Simulation summary

We ran PW91 on Mn1 Si2 W1 (Amm2) and found that its density of states within about 0.4 eV of the Fermi energy is 0.694 states/eV per atom.

We ran LDA on ordered Ta₀.₅Nb₀.₅WGeSi₃ (Pm) (superlattice with a 1 + 1 repeat) and found that its density of states within about 0.4 eV of the Fermi energy is 0.258 states/eV per atom.

We ran SCAN on C1 Ta1 (P6₃mc) and found that its density of states within about 0.4 eV of the Fermi energy is 0.324 states/eV per atom.

We ran PW91 on Au1 Pd1 Sn8 (C222) and found that its density of states within about 0.4 eV of the Fermi energy is 0.416 states/eV per atom.

When full-Heusler VFe₂Al is calculated with GGA-PBEsol, the density of states within about 0.4 eV of the Fermi energy is 0.310 states/eV per atom.

When Ag1 Cu1 In1 Ni1 (P4/mmm) (superlattice with a 1 + 1 repeat) is calculated with GGA-PBE, the density of states within about 0.4 eV of the Fermi energy is 0.485 states/eV per atom.

When D022 NbGa₃ is calculated with GGA-PBE, the density of states within about 0.4 eV of the Fermi energy is 0.212 states/eV per atom.

We ran PW91 on A15 Nb₃Ga and found that its density of states within about 0.4 eV of the Fermi energy is 1.306 states/eV per atom.

When Co1 Fe1 Ni2 Pd2 Pt2 (Pmmm) (superlattice with a 1 + 1 repeat) is calculated with GGA-PBE, the density of states within about 0.4 eV of the Fermi energy is 1.169 states/eV per atom, the spin polarization near the Fermi level is -59.49 % and the largest single-site spin moment (m_max) is 3.197 μB.

We ran GGA-PBEsol on Co1 Pd1 (R3̄m) (superlattice with a 1 + 1 repeat) and found that its density of states within about 0.4 eV of the Fermi energy is 1.160 states/eV per atom, its spin polarization near the Fermi level is -70.20 % and its largest single-site spin moment (m_max) is 1.903 μB. Experimentally, Co0.5Pd0.5 (alloy, Fm-3m) has an ordered moment of 1.97 μB (for Co, magnetic diffuse neutron scattering).

We ran RPBE on ordered Ti₂Al₀.₅Ga₀.₅C (P6̄m2) (superlattice with a 1 + 1 repeat) and found that its density of states within about 0.4 eV of the Fermi energy is 0.380 states/eV per atom.

When ordered Hf₀.₅Zr₀.₅SeTe (Pm) is calculated with GGA-PBEsol, the density of states within about 0.4 eV of the Fermi energy is 0.245 states/eV per atom.

We ran LDA on hexagonal close-packed Nb and found that its density of states within about 0.4 eV of the Fermi energy is 1.373 states/eV per atom.

We ran GGA-PBE on Cu1 Ni1 Rh1 (Imm2) and found that its density of states within about 0.4 eV of the Fermi energy is 1.308 states/eV per atom, its spin polarization near the Fermi level is -36.63 % and its largest single-site spin moment (m_max) is 0.704 μB.

When CoCu (P4/mmm) (1 + 1 superlattice) is calculated with r²SCAN, the density of states within about 0.4 eV of the Fermi energy is 0.569 states/eV per atom, the spin polarization near the Fermi level is -51.77 % and the largest single-site spin moment (m_max) is 1.967 μB.

When γ-TiAl (superlattice with a 1 + 1 repeat) is calculated with GGA-PBE, the density of states within about 0.4 eV of the Fermi energy is 0.871 states/eV per atom, the unscreened plasma energy averaged over polarisation directions is 4.909 eV, the in-plane Drude plasma frequency is 5.079 eV, the Drude ħω_p (c-axis component) is 4.552 eV, the ρ_0λ averaged over transport directions is 8.727 10⁻¹⁶ Ω m² and the bulk resistivity × MFP, basal plane is 8.125 10⁻¹⁶ Ω m².

We ran GGA-PBEsol on Hf1 N2 W1 (P3̄m1) and found that its density of states within about 0.4 eV of the Fermi energy is 0.278 states/eV per atom.

When 6R-TaSe₂ is calculated with rev-vdW-DF2, the density of states within about 0.4 eV of the Fermi energy is 0.540 states/eV per atom.

When Hf1 S2 Se2 W1 (P3m1) (superlattice with a 1 + 1 repeat) is calculated with r²SCAN, the density of states within about 0.4 eV of the Fermi energy is 0.149 states/eV per atom.

We ran LDA (VWN) on Au3CuSn2Sb2 (P2/m) (1 + 1 superlattice) and found that its density of states within about 0.4 eV of the Fermi energy is 0.397 states/eV per atom.

When ordered PtGe₀.₅Si₀.₅ (Pmn2₁) is calculated with SCAN, the density of states within about 0.4 eV of the Fermi energy is 0.250 states/eV per atom.

We ran LDA on Ag5 Cu1 In2 (Pmm2) and found that its density of states within about 0.4 eV of the Fermi energy is 0.324 states/eV per atom.

We ran PBE+D2 on Ni1 Pd1 Se1 Te1 (P3m1) and found that its density of states within about 0.4 eV of the Fermi energy is 0.623 states/eV per atom.

When Al1 Ni1 Ru1 Ti1 (P4mm) is calculated with GGA-PBE, the density of states within about 0.4 eV of the Fermi energy is 0.483 states/eV per atom.

When SnNi3 (Pmmn) is calculated with GGA-PBEsol, the density of states within about 0.4 eV of the Fermi energy is 0.782 states/eV per atom.

We ran r²SCAN on Pd1 Pt1 Se2 Te2 (Pm) and found that its density of states within about 0.4 eV of the Fermi energy is 0.363 states/eV per atom.

When Mo1 Zr2 (Fmmm) is calculated with r²SCAN, the density of states within about 0.4 eV of the Fermi energy is 1.190 states/eV per atom.

We ran LDA on Ge4 Ni1 Pd1 Pt2 (Pm) (superlattice with a 1 + 1 repeat) and found that its density of states within about 0.4 eV of the Fermi energy is 0.297 states/eV per atom.

We ran r²SCAN on As1 Co1 Ni1 P1 (P3m1) (superlattice with a 1 + 1 repeat) and found that its density of states within about 0.4 eV of the Fermi energy is 0.565 states/eV per atom.

We ran GGA-PBEsol on V (Im3̄m) and found that its density of states within about 0.4 eV of the Fermi energy is 1.565 states/eV per atom.

When WMoNi6 (P-6m2) is calculated with RPBE, the density of states within about 0.4 eV of the Fermi energy is 0.989 states/eV per atom.

When Ti2CoRuPt2Cu2 (Pmmm) (1 + 1 superlattice) is calculated with optB86b-vdW (remark: doubtful), the density of states within about 0.4 eV of the Fermi energy is 0.487 states/eV per atom.